Calculated properties

A-site-ordered perovskite BiCu3Mn4O12
functional: r²SCAN+U
volume: 9.7 Å³/atom

scandium oxyfluoride (ScOF) (Fddd, no. 70)
functional: r²SCAN
volume: 11.6 Å³/atom
lab value: ScOF (P21/c): volume 11.46 Å³/atom (diffraction)

ordered ZrNiPdIn0.5Al0.5 (P-4m2, no. 115)
functional: r²SCAN
volume: 16.1 Å³/atom

Mn2HfS4 (P4122)
functional: r²SCAN
volume: 20.8 Å³/atom

CuAg9Au2 (P-1, no. 2)
functional: r²SCAN
volume: 16.9 Å³/atom

La2RuP (Amm2, no. 38)
functional: r²SCAN
volume: 24.0 Å³/atom

ScMgCu4Zn2 (P4/mmm, no. 123)
functional: r²SCAN
volume: 14.0 Å³/atom

Tb5Ge3B (P6_3/mcm, no. 193)
functional: r²SCAN
volume: 23.0 Å³/atom

Pb2HgI4 (R-3m, no. 166)
functional: r²SCAN+rVV10
volume: 42.1 Å³/atom

Fe2Pd2Pt5 (C2/m, no. 12)
functional: r²SCAN
volume: 14.7 Å³/atom

LaPd2Al8 (C2/m, no. 12)
functional: r²SCAN
volume: 17.9 Å³/atom

Pr8B7Cl7 (P-1)
functional: r²SCAN
volume: 20.8 Å³/atom
lab value: volume 20.08 Å³/atom (diffraction)

Ba9Sn3N2 (P-3m1, no. 164)
functional: r²SCAN
volume: 36.6 Å³/atom

Y2Co2Ga (C2/c, no. 15)
functional: r²SCAN
volume: 18.5 Å³/atom

Sr2NiIrO6 (P2_1/c, no. 14)
functional: r²SCAN+U
volume: 12.2 Å³/atom

PaTcSiH2 (Cmcm, no. 63)
functional: r²SCAN
volume: 11.8 Å³/atom

KMgMnCl5 (C2/c, no. 15)
functional: r²SCAN+U+rVV10
volume: 25.9 Å³/atom

La4CoZn2 (P2_1/m, no. 11)
functional: r²SCAN
volume: 27.4 Å³/atom

MnCr3Te8 (R-3m)
functional: r²SCAN+rVV10
volume: 26.7 Å³/atom

Rb2PaU3O12 (R-3m, no. 166)
functional: r²SCAN
volume: 19.5 Å³/atom

Cs2CaI3Br (Immm)
functional: r²SCAN+rVV10
volume: 46.6 Å³/atom

Rb2SnAs2S6 (P-3, no. 147)
functional: r²SCAN+rVV10
volume: 26.6 Å³/atom

Ca2La3Ni2 (C2/m)
functional: r²SCAN
volume: 29.9 Å³/atom

Ca2TaVO6 (P-1, no. 2)
functional: r²SCAN+U
volume: 11.7 Å³/atom

C9H13AgBr2N4S (P-1)
functional: r²SCAN+rVV10
volume: 11.9 Å³/atom

BaMg4Ge2 (P4_2/mnm, no. 136)
functional: r²SCAN
volume: 24.2 Å³/atom

InGe2Te3 (Immm, no. 71)
functional: r²SCAN+rVV10
volume: 27.3 Å³/atom

CePuO4 (R-3m, no. 166)
functional: r²SCAN
volume: 13.2 Å³/atom

Ba2RhIn (Amm2, no. 38)
functional: r²SCAN
volume: 36.3 Å³/atom

Ta2NiPd9 (P4/mmm, no. 123)
functional: r²SCAN
volume: 14.9 Å³/atom

Y8C3S (R-3m)
functional: r²SCAN+rVV10
volume: 23.8 Å³/atom

Sr3TiTa2O9 (C2/m, no. 12)
functional: r²SCAN+U
volume: 12.9 Å³/atom